DFT results

[r2SCAN+rVV10, against HSE06's band edges] zinc blende MgTe, silver substitutional on magnesium: acceptor energy level EA measured from the top of the valence band = 1.09 eV, depth of the defect's deepest level from the nearer band edge = 1.09 eV
[the study of adsorption in BEEF-vdW (on RPBE's structures)] Ca₅Ag₃(001) surface in I4/mcm, #140: BEEF-vdW ensemble uncertainty in the O adsorption energy = 0.51 eV
[the study of doping limits (r2SCAN, against HSE06's band edges)] AuScO₂ in P6₃/mmc, #194: n-type Fermi-level limit below EC = 1.93 eV, EF − EV at the p-type doping limit = -1.39 eV, min(n-type doping limit below CBM, p-type doping limit above VBM) = -1.39 eV
[the study of a defect (r2SCAN, against HSE06's band edges)] Sn₃GeO₈ in Immm, #71, cadmium in an interstitial position: E_form (mid-gap Fermi level, growth conditions favoring the defect) = 1.47 eV, energy to form the interstitial from its elemental reservoir at a mid-gap Fermi level = 1.41 eV
[HSE06 hybrid DFT] PmTiSbO6 in P312 (remark: 4f levels left out): calculated minimum direct energy gap = 4.97 eV, calculated Eg (with SOC) = 4.75 eV
[r2SCAN meta-GGA] YPt₄In₄ in P6₃/mmc, #194: ρ = 12.17 g/cm3, decomposition energy (negative if stable) = -6 meV atom⁻¹, cohesive energy = 4.86 eV per atom, total DOS at the Fermi energy = 0.37 per eV per atom
[r2SCAN+rVV10] Zr₂Se in Pnnm, #58: cell volume per atom = 20 Å³/atom; vs measured: volume 19.98 Å³/atom (diffraction)
[r2SCAN meta-GGA] Pd₄SnSb(012) surface in Pnma, #62: surface energy per unit area = 1.0 J/m^2
[r2SCAN meta-GGA] Mg3Al14O24 in Cm: separation between the STH level and the top of the valence band = 2.59 eV, stabilisation energy of the self-trapped hole relative to the delocalised hole = 1.217 eV
[r2SCAN meta-GGA] Y₅Pb₃(101̄2) surface in P6₃/mcm, #193: surface energy per unit area = 1.0 J/m^2
[r2SCAN+rVV10] Ge₃Si in P4̄m2, #115, face: (0 0 1): minimum surface energy among terminations of the (001) plane = 1.28 J/m^2, work function of the most stable (001) termination = 4.81 eV
[r2SCAN+rVV10] La₅Pb₂Sn₂ in Cmce, #64: cell volume per atom = 34 Å³/atom